Computed values

When CuCo2Ca2O5 in Amm2, orthorhombic (+2% biaxial strain parallel to (001), zero out-of-plane strain) is calculated with DFT (PBEsol) (remark: doubtful), the electronic density of states near the Fermi level (within about 0.2 eV) is 0.722 states/eV per atom and the electron spin polarization in an energy window around E_F is -60.43 %.
We ran r2SCAN meta-GGA on Ni2Pd3RuSi3 in Amm2, orthorhombic and found that its electronic density of states near the Fermi level (within about 0.2 eV) is 0.461 states/eV per atom, its Hill-averaged shear modulus G_H is 60.52 GPa, its Young's modulus (Voigt–Reuss–Hill average) is 165.1 GPa, its Poisson's ratio from the Hill-averaged bulk and shear moduli is 0.364, its aggregate compressional wave velocity V_P is 5.656 km s⁻¹ and its transverse sound velocity v_t of the polycrystalline aggregate is 2.617 km s⁻¹.
When WTaN2 in Imm2, orthorhombic is calculated with r2SCAN meta-GGA, the electronic density of states near the Fermi level (within about 0.2 eV) is 0.343 states/eV per atom, the Hill-averaged shear modulus G_H is 220.9 GPa, the Young's modulus (Voigt–Reuss–Hill average) is 555.0 GPa, the Poisson's ratio from the Hill-averaged bulk and shear moduli is 0.256, the aggregate compressional wave velocity V_P is 6.576 km s⁻¹ and the transverse sound velocity v_t of the polycrystalline aggregate is 3.765 km s⁻¹.
We ran r2SCAN meta-GGA on RhPbF6 in R-3, rhombohedral and found that its electronic density of states near the Fermi level (within about 0.2 eV) is 0.722 states/eV per atom, its electron spin polarization in an energy window around E_F is -97.42 % and its largest local magnetic moment (spin contribution) is 0.636 Bohr magnetons.
We ran r2SCAN meta-GGA on Al2Cu3CoHf2 in P3m1, trigonal (-1.6% [11-20] uniaxial strain) and found that its unit-cell parameter a is 4.131 Å, its unit-cell edge length c is 8.011 Å, its ρ is 9.364 g cm⁻³, its mean distance to the closest neighbouring atom is 2.496 Å, its shortest Cu–X distance (X in the first shell) is 2.456 Å and its maximum first-shell Cu–neighbour separation r_max is 2.793 Å.
When Cd4MgS3Se2 in R3m, rhombohedral is calculated with MACE-MPA-0 (machine-learned potential), the E_form is -0.78 eV/atom.
When Zn3HgPb3S7 in R3m, rhombohedral is calculated with DFT-LDA, the E_form is -0.48 eV/atom.
We ran r2SCAN meta-GGA on BaCu2Sn2 in P4/nmm and found that its atomic volume is 23.6 A^3/atom.
We ran DFT (PBEsol) on TiW2ZrC4 in C2/m, monoclinic and found that its electronic density of states near the Fermi level (within about 0.2 eV) is 0.314 states/eV per atom.
When Al2SrCa2As4 in C2/m, monoclinic is calculated with DFT (PBEsol), the atomic volume is 24.1 A^3/atom.
When ZnMgPb2Se4 in Pm, monoclinic (in the unit cell of Pb2CdZnSe4) is calculated with DFT (PBEsol), the direction-averaged hole mass m_h (harmonic mean) is 0.608 m₀.
We ran GFN1-xTB (tight binding) on Ir7Zn in Fm-3m and found that its atomic volume is 14.9 A^3/atom.
When AlGaIn5P7 in R3m, rhombohedral ((0001) plane strained biaxially by -1.2%) is calculated with DFT (PBEsol), the direction-averaged hole mass m_h (harmonic mean) is 0.191 m₀, the ΔE vs. the undeformed cell is 3.301 meV atom⁻¹ and the half-trace of the in-plane stress tensor (compression negative) is -1.833 GPa.
When Cu8Ta in I4/mmm, tetragonal is calculated with SevenNet-0 (machine-learned potential), the Hill-averaged shear modulus G_H is 33.48 GPa, the Young's modulus (Voigt–Reuss–Hill average) is 92.60 GPa, the c11 is 171.7 GPa, the c12 is 101.0 GPa, the c13 is 119.7 GPa and the c33 is 165.2 GPa.
We ran PET-MAD-S 1.6 (machine-learned potential) on Ag3Ti in P4/nmm, tetragonal and found that its Hill-averaged shear modulus G_H is 39.55 GPa, its Young's modulus (Voigt–Reuss–Hill average) is 104.6 GPa, its c11 is 156.8 GPa, its c12 is 57.43 GPa, its c13 is 83.00 GPa and its c33 is 124.2 GPa.
We ran HSE06 hybrid DFT on AlPdLa2 in P4/mmm, tetragonal and found that its theoretical band-gap energy is 0.00 eV.
We ran DFT-LDA on MoBaO4 in I41/a, tetragonal (under 16 GPa pressure) and found that its direction-averaged hole mass m_h (harmonic mean) is 2.728 m₀.
When CrAgP2S6 in P2/c, monoclinic is calculated with r²SCAN+rVV10 (remark: not the ground state), the unit-cell parameter a is 6.762 Å, the lattice constant b is 10.56 Å, the unit-cell edge length c is 5.914 Å, the ρ is 3.388 g cm⁻³, the mean distance to the closest neighbouring atom is 2.121 Å and the β angle of the conventional unit cell is 106.0 degrees. In experiments on CrAgP2S6 (P2/c), a = 6.745, b = 10.632 Å (powder, X-ray diffraction, on the paper's own axes).
We ran r2SCAN meta-GGA on ZrPtGe in Pnma (-0.5% biaxial strain in the (001) plane) and found that its unit-cell parameter a is 6.660 Å, its lattice constant b is 3.968 Å, its unit-cell edge length c is 7.727 Å, its ρ is 11.67 g cm⁻³, its mean distance to the closest neighbouring atom is 2.615 Å and its shortest Ge–X distance (X in the first shell) is 2.535 Å. Measurements on ZrPtGe (Pnma) find a = 6.658, b = 3.975, c = 7.665 Å (295 K, diffraction, on the paper's own axes).
When ZnRb2GeSe4 in P42/mcm, tetragonal is calculated with BEEF-vdW, the energy relative to the ordered I-42m structure is 130.0 meV atom⁻¹.
We ran WC on MnV4 in I4/m, tetragonal and found that its electronic density of states near the Fermi level (within about 0.2 eV) is 1.090 states/eV per atom.
We ran r2SCAN meta-GGA on Sc2Bi2O in P4/mmm, tetragonal (under 8 GPa pressure) and found that its atomic volume is 20.3 A^3/atom.
We ran HSE12s on Al2NiFe in P4/mmm, tetragonal (remark: doubtful: differences from other cells or methods may come from unequal k-meshes, smearings or other settings) and found that its lowest ω_opt(Γ) (< 0 if imaginary) is 202.1 cm-1.
When Mn9Cd3CN2 in P-3m1 is calculated with SevenNet-0 (machine-learned potential), the Hill-averaged shear modulus G_H is 50.80 GPa, the Young's modulus (Voigt–Reuss–Hill average) is 133.0 GPa, the c11 is 184.4 GPa, the c12 is 82.99 GPa, the c13 is 83.02 GPa and the c33 is 180.2 GPa.
When MoCrO6 in P4/mmm, tetragonal is calculated with LAK, the electronic density of states near the Fermi level (within about 0.2 eV) is 0.446 states/eV per atom.
We ran HSE06 hybrid DFT on C14H18Br2At2N2 in P-1, triclinic (+1.5% [100] uniaxial strain) and found that its theoretical band-gap energy is 3.53 eV.
We ran G0W0+BSE on Bi2SrO6 in P-31m, trigonal (+3% [11-20] uniaxial strain) and found that its binding energy E_b of the lowest-energy direct exciton is 0.574 eV and its lowest bright exciton energy is 2.489 eV.
When TaScBa2O6 in P4/mmm, tetragonal is calculated with r2SCAN meta-GGA, the atomic volume is 14.1 A^3/atom.
We ran r2SCAN meta-GGA on NiCoIn2Sb2 in R3m, rhombohedral and found that its E_form is -0.11 eV/atom.
We ran MACE-MPA-0 (machine-learned potential) on Sn2CrHf6 in P-62m, hexagonal (remark: without LO-TO splitting) and found that its highest Γ-point phonon frequency is 196 cm-1.
We ran PET-MAD-S 1.6 (machine-learned potential) on Al6GaP4As3 in R3m (+1.6% biaxial strain in the (0001) plane) and found that its atomic volume is 22.0 A^3/atom.
We ran DFT-LDA on V2Se3Te in R3m (on the lattice of Mo2Se3Te) and found that its net magnetization is 0.29 Bohr magnetons per atom.